1T-TaSe2 was studied in PBE+D3(BJ), where its bulk modulus B0 equals 49 GPa. When TaSe2 (phase not stated) is measured, the bulk modulus is 44 GPa. CaF2-type CoSi2 was studied in CHGNet 0.3.0 (machine-learned potential), where its min. optical phonon freq. at Γ (imag. as negative) equals 56.80 cm^-1. tetragonal Rb3HI2 (#123) was studied in PET-OMat-S+D3(BJ) (machine-learned potential), where its V/N equals 47 Å^3/atom. Within DFT-HSE06, CoBr2 (P-3m1) is found to have a calculated Eg of 3.3 eV. When CoBr2 (P-3m1) is measured, the band gap is 3.0 eV (film, 1 layer, scanning tunnelling spectroscopy). tetragonal La2WO6 (#121) was studied in PET-OMAD-S (machine-learned potential), where its V/N equals 17 Å^3/atom. In experiments on La2WO6 (Pmn21), the volume is 15.04 Å³/atom (298 K, diffraction). Within rVV10, rhombohedral MnSbS3 (#148) (-2.4% equibiaxial strain in (0001)) is found to have an out-of-plane strain normal to (0001) of 2.108 %. trigonal Pb3GeSn2 (#156) was studied in DFT-r2SCAN, where its formation energy from the elements equals 0.1 eV atom⁻¹. Within GFN1-xTB (tight binding), hexagonal InGa2N3 (#186) (-1.5% (0001) biaxial strain, out-of-plane dimension fixed) is found to have an E_strain of 4.367 meV per atom and a mean biaxial stress (tension positive) of -3.381 GPa. Within DFT-PBE, NbTa (Pm-3m) (remark: without LO-TO splitting) is found to have a highest-frequency Γ mode without LO–TO splitting of 189 cm^-1. Within DFT-PBEsol, cubic ScCd (#221) (fixed ScPt cell) is found to have a calculated Eg of 0.0 eV. fluorite-type SnO2 (Fm-3m) (on the lattice of ZrO2) was studied in HSEsol, where its calculated Eg equals 1.5 eV. When unstrained SnO2 (P42/mnm) is measured, the band gap is 3.6 eV (300 K, optical). hexagonal WMo3Se8 (#187) (+1% equibiaxial strain in (0001)) was studied in rev-vdW-DF2, where its E_strain equals 2.536 meV per atom and its mean biaxial stress (tension positive) equals 2.072 GPa. monoclinic MoMnB8 (#10) was studied in DFT-PBEsol, where its formation energy from the elements equals -0.2 eV atom⁻¹. Within DFT-PBE, h-ScN is found to have a V/N of 14 Å^3/atom. In the lab, ScN (Fm-3m) shows a volume of 10.94 Å³/atom (diffraction). orthorhombic Pd2As (#36) (-0.75% equibiaxial strain in (001)) was studied in DFT-PBE, where its V/N equals 16 Å^3/atom. In the lab, unstrained Pd2As (Cmc21) shows a volume of 14.98 Å³/atom (diffraction). MgTe (F-43m) was studied in PET-OMat-S (machine-learned potential), where its polycrystalline longitudinal sound velocity equals 3.366 km/s, its shear sound speed (polycrystalline) equals 1.534 km/s and its Debye temperature from elastic constants equals 158.0 K.